Computed values

Ge4Si7C (P3m1), -0.75% biaxial strain in the (0001) plane
functional: r²SCAN
volume: 19.1 Å^3/atom

Ge2Si7C (Imm2)
functional: r²SCAN
volume: 18.5 Å^3/atom

RbKNaCuF₆ (F4̄3m)
functional: r²SCAN
volume: 14.1 Å^3/atom

Nb₃ZnIn₂ (P4/mmm), under 3 GPa
functional: r²SCAN
volume: 17.9 Å^3/atom

RuCuCo₂Al₄ (I4/mmm)
functional: PET-OMat-S (machine-learned potential)
volume: 12.5 Å^3/atom

MnGaAl₃ (Imma), (001) plane strained biaxially by -0.75%
functional: PET-OMat-S (machine-learned potential)
volume: 15.4 Å^3/atom

Sc₈ZrN₆ (R3̄), under 1.5 GPa
functional: HSE12s
volume: 13.9 Å^3/atom

Mg₂GdAg (I4/mmm)
functional: HSE
volume: 22.4 Å^3/atom

Eu₂O₂Se (P3̄m1), +4.5% axial strain in the [112̄0] direction
functional: PET-OMat-S (machine-learned potential)
volume: 19.6 Å^3/atom

Zr₃Ru₃Ge₂Si (P6̄2m)
functional: MACE-MPA-0 (machine-learned potential)
volume: 16.4 Å^3/atom

CdHgZn₂S₃Se (Cm)
functional: GGA-PBEsol
volume: 22.8 Å^3/atom

Nb2P (Pnma)
functional: GGA-PBEsol
volume: 15.5 Å^3/atom
expt.: Nb2P (Pmma): volume 15.89 Å³/atom (diffraction)